Simulation summary

Ca4P2IBr (P2/m) by LAK => computed band gap 2.20 eV
V4Cr3Fe (C2) by MACE-MPA-0 (machine-learned potential) => formation energy -0.06 eV per atom
Cu2STe (P-4m2) by PBEsol (remark: without LO-TO splitting) => highest zone-center phonon frequency 343 cm⁻¹
Cs2AgI (P4/mmm) by RS-DDH => computed band gap 1.60 eV
IrGaO4 (Cmmm) by LDA+U => computed band gap 0.00 eV
HfTi2VN4 (P3m1) by r2SCAN => resistivity at 300 K 91.0 μΩ cm
lutetium nickel borocarbide (I4/mmm), +0.5% uniaxial strain along [001] by PBEsol => resistivity at 300 K 39.3 μΩ cm [measured: unstrained LuNi2B2C (I4/mmm): resistivity 36 μΩ cm (single crystal, 300 K, dc transport)]
LuYTa2O8 (P2) by PBEsol (remark: without LO-TO splitting) => highest zone-center phonon frequency 803 cm⁻¹
TiOsIrAl (F-43m) by r2SCAN => computed band gap 0.37 eV
KGeF3 (P2_1/m) by PBEsol (remark: doubtful) => mean electron effective mass 4.30 electron masses
AuGeAs2 (C2/m), at 5 GPa by BLYP => lowest optical phonon at the zone centre (negative if imaginary) 62.49 cm⁻¹
Zn2SnSe4 (I-42m) by evGW0@PBEsol => computed band gap 2.18 eV
Y2AgSn (Fm-3m) by TPSS => volume 24.9 Å³ per atom
MgPb2SSe2 (Cmc2_1), on the lattice of MgHg2SSe2 by r2SCAN => lowest optical phonon at the zone centre (negative if imaginary) 25.35 cm⁻¹
ZrPdAg (I4mm) by PET-OMAD-S (machine-learned potential) => bulk modulus 137 GPa
Hg5Se4Te (R3m) by r²SCANh => computed band gap 0.00 eV
In2S2BrI (Pmm2) by r²SCAN+D3(BJ) (remark: doubtful) => mean electron effective mass 0.80 electron masses
Zr2TiVN4 (I4/mmm), on the lattice of Zr2TiNbN4 by r2SCAN (remark: doubtful) => net magnetic moment 0.20 μB per atom
Mg2Ir2P (P4/mbm) by PBEsol => density of states within about 0.2 eV of the Fermi level 0.546 states/eV per atom
LiScAuGa (F-43m) by MGGAC => computed smallest direct gap 1.141 eV
KHI2 (R-3m) by vdW-DF2 (remark: doubtful: it relaxed to a cell whose proportions differ from the given one's by over 8%) => computed smallest direct gap 3.551 eV
Ca2HfZrSb4 (P2/m) by MS-PBEl => volume 28.3 Å³ per atom
MgScRu (P-62m) by r²SCAN+rVV10 (remark: doubtful: it includes the strain energy of another functional's geometry) => formation energy -0.22 eV per atom
InPbSb2 (R-3m) by HSE06 => bulk modulus 53 GPa